Calculated properties

Ba2Ca2Sb2Se in I4/mmm by GLLB-SC -> hole conductivity effective mass (directional harmonic mean) 0.534 m_0
C10H24Cu2N4O8 in P-1, no. 2, at 0.5 GPa by rVV10 (remark: not the ground state; doubtful: two programs disagree under rVV10) -> me* 4.93 m_0
Cu4Al3Sn3 in P3m1 by DFT-r2SCAN -> average volume per atom 18 Å³ per atom
Au4Si3Sb in I4/mmm, no. 139 by BEEF-vdW -> density of states within about 0.2 eV of the Fermi energy 0.424 states/eV per atom
Al4BPAs4 in Imm2 by PET-MAD-S 1.6 (machine-learned potential) -> average volume per atom 20 Å³ per atom
Cd2Zn4S2TeSe3 in Cm, no. 8, -1% uniaxial strain along [001] by DFT (LDA) -> calculated E_gap 0.7 eV
HfWSnS6 in R-3, no. 148 by rev-vdW-DF2 -> average volume per atom 22 Å³ per atom
proustite (silver orthothioarsenite) by DFT-PBEsol -> average volume per atom 21 Å³ per atom; vs measured: volume 20.85 Å³/atom (63 K, diffraction)
NbSeSH in R3m, -3% uniaxial strain along [11-20] by rVV10 -> average volume per atom 16 Å³ per atom
TiMn2Se6 in P-3m1, no. 164, at 3 GPa by rev-vdW-DF2 -> magnetic moment 0.6 μ_B/atom
Cu4PtNi in Pm, no. 6 by DFT-HSE06 -> density of states within about 0.4 eV of the Fermi energy 0.309 states/eV per atom
ScGe2BiSe5 in R3m, no. 160 by r2SCAN+rVV10 (remark: doubtful: the gap is so narrow that the bands may be crossed or inverted) -> calculated direct band gap 0.477 eV
Mo3Pt2NiSi3 in P3m1, no. 156 by LAK (remark: doubtful: it includes the strain energy of another functional's geometry) -> ΔEf 0.1 eV atom⁻¹
Ti3AlC2 in P63/mmc, +4.5% shear strain between [1-100] and [0001] by TM -> density of states within about 0.4 eV of the Fermi energy 0.319 states/eV per atom
CuIr7 in Fm-3m by DFT-HSE06 -> calculated E_gap 0.0 eV
Ga3PAs2 in C2/m, C2/m order with 50% unlike pairs by DFT-HSE06 (remark: doubtful: it includes the strain energy of another functional's geometry) -> ΔEf 0.0 eV atom⁻¹
Y3Fe2Au in P4/mmm, no. 123 by PET-OMat-S (machine-learned potential) -> Voigt–Reuss–Hill shear modulus 29.57 GPa, modulus of elasticity (Hill average) 78.03 GPa, C11 107.8 GPa, C12 51.07 GPa, C13 53.27 GPa, C33 118.8 GPa
yttrium heptatantalate in P-6c2, no. 188, +1% biaxial strain in the (0001) plane by DFT-r2SCAN -> lattice strain Δd/d0 of the (0001) planes -0.543 %
Ge3SiC2 in Cm, no. 8 by DFT-HSE06 -> density of states within about 0.2 eV of the Fermi energy 0.032 states/eV per atom
C4H3OsO4P in Cc, no. 9 by r2SCAN+rVV10 (remark: doubtful) -> hole conductivity effective mass (directional harmonic mean) 6.839 m_0
Fe6InGa3Al2 in Cm, no. 8 by DFT-PBEsol -> average volume per atom 13 Å³ per atom
ScKSnS4 in Imma, no. 74 by DFT-HSE06 -> average volume per atom 26 Å³ per atom
MnFePd3Ni3 in C2/m, no. 12 by DFT (LDA) -> magnetic moment 1.2 μ_B/atom
AuCuF6 in R-3, no. 148 by SevenNet-l3i5 (machine-learned potential) -> Voigt–Reuss–Hill shear modulus 12.42 GPa, modulus of elasticity (Hill average) 31.75 GPa, C11 35.06 GPa, C12 7.86 GPa, C13 23.36 GPa, C33 57.78 GPa
Y2Fe2In in Cmmm, +0.8% biaxial strain in the (010) plane by SevenNet-l3i5 (machine-learned potential) -> E_strain 0.740 meV atom⁻¹, average in-plane stress (σxx + σyy)/2 (tensile > 0) 0.700 GPa
Ti2TaIr in P4/mmm, no. 123 by DFT-r2SCAN -> ρ_calc 12.12 g cm⁻³, average distance from each atom to its closest neighbor 2.727 Å, cell parameter a 3.099 Å, unit-cell edge length c 6.693 Å, shortest interatomic distance involving Ir 2.696 Å
Ta2W3Co4 in P-3m1 by EAM (force field) -> C44 54.67 GPa, VRH Poisson's ratio 0.354, isotropic aggregate VP 4.410 km s⁻¹, polycrystalline shear wave velocity 2.098 km s⁻¹, Debye characteristic temperature from elastic data 288.9 K
NpNi2 in R-3m, no. 166, +0.5% uniaxial strain along [0001] by PET-OMat-S (machine-learned potential) -> E_strain 4.105 meV atom⁻¹, applied uniaxial stress (σ > 0 for tension) 0.163 GPa
In2Ga2PSb3 in P3m1, no. 156, -2.4% biaxial strain in the (0001) plane by DFT-r2SCAN -> lattice strain Δd/d0 of the (0001) planes 1.107 %
chalcopyrite zinc tin diphosphide, +2% biaxial strain in the (001) plane, other dimensions held by B3LYP -> calculated E_gap 1.7 eV; vs measured: ZnSnP2 (chalcopyrite, I-42d): band gap 1.45 eV (300 K, direct, undoped)
C40 CrSi2 in P6222 by PET-OMat-S (machine-learned potential) -> average volume per atom 12 Å³ per atom; vs measured: volume 12.02 Å³/atom (diffraction)
W5Ge3 in I4/mcm, no. 140, +1.5% shear strain between [100] and [001] by DFT-r2SCAN -> average distance from each atom to its closest neighbor 2.562 Å, minimum distance from Ge to its nearest neighbors 2.510 Å, d_max from Ge to its first coordination shell 2.861 Å